Calculated properties

Task: estimate the GGA-PBEsol result for 3R-calcium disilicide ((0001)-plane biaxial strain: +2.4%, cell clamped out of plane) (remark: without LO-TO splitting).
Answer: top optical phonon 391 cm-1
Measurements on unstrained CaSi2 (layered Zintl phase, R-3m) find a highest zone-centre phonon of 415 cm⁻¹ (powder, Raman spectroscopy).

Q: What does GGA-PBE give for hcp aluminium (No. 194)?
A: The density of states within about 0.2 eV of the Fermi level is 0.409 states/eV per atom and the mean Fermi velocity is 15.05 10⁵ m/s.

Task: estimate the PET-OMat-S (machine-learned potential) result for RuCoIrSi6 (P3m1).
Answer: energy of formation -0.40 eV/atom

Task: estimate the PBE0@PBE result for Be3ZnO4 (I-42m) (+1.5% biaxial strain in the (001) plane).
Answer: calculated smallest direct gap 7.012 eV

Task: estimate the GFN1-xTB (tight binding) result for body-centered cubic titanium (remark: doubtful: the cell is unstable against strain in DFT).
Answer: elastic constant C11 107.3 GPa, elastic constant C12 152.9 GPa and elastic constant C44 93.78 GPa

Q: What does optB88-vdW give for ScLuSi₂O₇ (No. 5) (under biaxial strain of +1.2% in the (100) plane)?
A: The mean electron mass is 2.27 m_e.

Task: estimate the r²SCAN result for germanium(II) selenide (No. 186) (remark: doubtful: it includes the strain energy of another functional's geometry).
Answer: energy relative to the rocksalt structure 119.4 meV/atom

Task: estimate the LDA result for WVCN (No. 156) (cell parameters taken from NbWCN).
Answer: density of states within about 0.2 eV of the Fermi level 0.202 states/eV per atom and mean Fermi velocity 2.497 10⁵ m/s

Q: What does GGA-PBE give for Ti₂SrB₂O₇ (No. 155) (+3% strain applied along the [11-20] axis)?
A: The net moment is 0.17 μB/atom.

Task: estimate the GGA-PBE result for ordered Ta₀.₅Nb₀.₅P (No. 44).
Answer: lowest optical phonon at the zone centre (negative if imaginary) 157.0 cm⁻¹

Q: What does GGA-PBE give for Sc₃LaN₄ (No. 65) (Cmmm ordering)?
A: The lattice constant a is 6.733 Å, the lattice constant b is 9.488 Å, the lattice constant c is 3.336 Å, the density is 5.139 g/cm³ and the mean distance to the nearest neighbour is 2.320 Å.

Task: estimate the GGA-PBEsol result for CoTiGe (No. 189) (under biaxial strain of -0.75% in the (0001) plane).
Answer: density of states within about 0.2 eV of the Fermi level 0.819 states/eV per atom and largest spin moment on one atom 0.001 μB